Computed values

## WMoSe2Te2 (space group No. 187)
PBE+D3(BJ) results
conduction-band effective mass: 0.71 m₀

## wurtzite magnesium sulfide (space group No. 186)
PET-OMat-S (machine-learned potential) results
volume per atom: 23 A^3/atom
experiment: MgS (Fm-3m): volume 17.61 Å³/atom (diffraction)